Calculated properties

[MACE-MPA-0 (machine-learned potential)] Ag3In3Sn2 (space group Pm, monoclinic): E_f = 0.0 eV/atom
[BLYP] wurtzite Si0.5Ge0.5: volume = 23 A^3/atom
[PBEsol] Li4CoAuIn2 (space group R3m), on the lattice of Li4CoCuIn2: calculated band-gap energy = 0.0 eV
[SevenNet-l3i5 (machine-learned potential)] TaZr2C3 (space group P-6m2): volume = 15 A^3/atom
[PET-OMat-S (machine-learned potential)] PtCu (space group Amm2, orthorhombic): E_f = 0.0 eV/atom
[PBE+D3(BJ)] NbMo3S3Se2Te3 (space group Pm, monoclinic), uniaxial strain ∥ [100]: +2.25%: total energy per atom referenced to zero strain = 3.836 meV/atom, longitudinal stress in uniaxial tension (+) or compression (−) = 2.925 GPa
[LDA] YScGaN3 (space group Imm2, orthorhombic): calculated direct gap Eg,dir = 1.541 eV
[PBE] Ba2HfTaO6 (space group P4/mmm, tetragonal), uniaxial strain ∥ [001]: -2.4%: mean transverse strain ε_trans = 0.496 %
[PBE] Li8PbO6 (space group R-3, rhombohedral), uniaxial strain ∥ [0001]: +1.6%: calculated band-gap energy = 2.5 eV
[PBEsol] Y2ScInN4 (space group R3m, rhombohedral): wavenumber of the lowest-lying optical phonon at the Brillouin zone centre (negative if imaginary) = 91.23 1/cm, mean clamped-ion dielectric constant = 9.947
[PBE] L10 MnNi (remark: doubtful: the run may have ended in a false, metastable or unconverged electronic or spin state): unit cell dimension a = 2.545 Å, unit-cell parameter c = 3.602 Å, ρ_calc = 8.090 g cm⁻³, mean NN distance = 2.545 Å, shortest center-to-vertex distance in the Mn coordination polyhedron = 2.545 Å, maximum distance from Mn to its first-shell neighbors = 2.546 Å [lab value: a = 2.61, c = 3.49 Å (diffraction)]
[PBE] Pd2Ni2SiGe3 (space group Pm, monoclinic), under biaxial strain of +2% in the (001) plane, other dimensions fixed: calculated band-gap energy = 0.0 eV
[PBEsol] wurtzite InSb (space group P6_3mc, hexagonal) (remark: doubtful): Voigt–Reuss–Hill shear modulus = 19.31 GPa, VRH Young's modulus = 50.54 GPa, stiffness matrix element C11 = 71.15 GPa, stiffness matrix element C12 = 35.97 GPa, stiffness matrix element C13 = 23.69 GPa, stiffness matrix element C33 = 87.68 GPa [lab value: InSb (F-43m): shear modulus 22.1 GPa (isotropic average of measured elastic constants); InSb (zincblende, F-43m): Young's modulus 61.9 GPa (isotropic polycrystal average)]
[PBEsol] Ta2Si (space group P-3m1, trigonal): volume = 17 A^3/atom
[PBE] Cs2Na2PBr (space group P4mm): E_f = -0.8 eV/atom
[PBEsol] corundum-type In2O3 (space group R-3c) (remark: without LO-TO splitting): highest optical phonon frequency at Γ = 589 1/cm [lab value: highest zone-centre phonon 590 cm⁻¹ (the highest Raman-active mode, of Eg symmetry, at room temperature, by Raman scattering, on a powder)]